Compound & Symmetry & System & experimental value & Theory & Remark & Atomic volume [A^3/atom] \\
\hline
Hf2Ti2VN5 & I4/mmm & +2% biaxial strain in the (001) plane & - & PBEsol & - & 10.4 \\
L10 AuAg & - & - & - & PBE & - & 17.8 \\
ordered Si$_{0.5}$Ge$_{0.5}$ & Ama2 & uniaxial [010] strain of +1% & - & Tersoff (force field) & - & 21.4 \\
NbMoN$_{2}$ & P$\bar{6}$m2 & at 5 GPa & - & r²SCAN & - & 10.3 \\
2H-WSe2 & P63/mmc & -2.4% biaxial strain in the (0001) plane & unstrained WSe2 (P63/mmc): volume = 20.15 Å³/atom (diffraction) & PET-OMat-S+D3(BJ) (machine-learned potential) & - & 19.3 \\
h-BN & P6$_{3}$/mmc & -1% equibiaxial strain in (0001) & unstrained BN (P63/mmc): volume = 9.04 Å³/atom (diffraction) & rev-vdW-DF2 & - & 8.8 \\
SnCdZnO$_{3}$ & Imm2 & - & - & PBEsol & - & 15.6 \\
ordered In$_{0.6}$Ga$_{0.4}$P$_{0.4}$As$_{0.6}$ & R3m & +0.5% equibiaxial strain in (0001) & - & r²SCAN & - & 25.3 \\
Y$_{2}$RhZn & P4/mmm & -1.5% equibiaxial strain in (001) & - & WC & - & 20.2 \\
wurtzite CdSe & - & - & volume = 28.05 Å³/atom (diffraction) & PBE & - & 30.1 \\
ordered Cd$_{0.25}$Zn$_{0.75}$S$_{0.75}$Se$_{0.25}$ & Pm & +1% equibiaxial strain in (001) & - & PET-MAD-S 1.6 (machine-learned potential) & - & 22.0 \\
Co2Al13Cd & Amm2 & -1% biaxial strain in the (001) plane & - & CHGNet 0.3.0 (machine-learned potential) & doubtful: it relaxed to a cell whose proportions differ from the given one's by over 8% & 16.9 \\
W$_{3}$TlO$_{9}$ & P6mm & -1.2% equibiaxial strain in (10$\bar{1}$0) & - & PET-OMat-S (machine-learned potential) & - & 14.4 \\
BaSnO$_{3}$ & Pm$\bar{3}$m & at 8 GPa & BaSnO3 (Pm-3m) at ambient pressure: volume = 13.87 Å³/atom (diffraction) & rigid-ion Morse (force field) & - & 13.4 \\
NbWB4 & P-6m2 & - & - & PBE & - & 9.5 \\
ordered W$_{0.25}$Mo$_{0.75}$Se$_{0.5}$Te$_{1.5}$ & Imm2 & - & - & rVV10 & - & 25.4 \\
YAl4N5 & I4/m & - & - & PBEsol & - & 9.7 \\
θ-CuGa$_{2}$ & P4/mmm & uniaxial [110] strain of +1% & unstrained CuGa2 (P4/mmm): volume = 15.59 Å³/atom (diffraction) & PBE & - & 16.1 \\
MgAl & P4/mmm & - & - & PBEsol & - & 18.9 \\
HfTi2O6 & C222 & - & - & SevenNet-l3i5 (machine-learned potential) & - & 21.7 \\
Co$_{2}$Cu & P$\bar{3}$m1 & +3% equibiaxial strain in (0001) & - & PET-OMat-S (machine-learned potential) & - & 11.6 \\
zincblende HgSe & - & - & volume = 27.98 Å³/atom (diffraction) & r²SCAN & - & 29.7 \\
MoSeTe & Pm & +1.6% equibiaxial strain in (001) & - & rev-vdW-DF2 & - & 23.5 \\
W2Mo2S5Te3 & Cm & - & - & PET-OMat-S+D3(BJ) (machine-learned potential) & - & 20.9 \\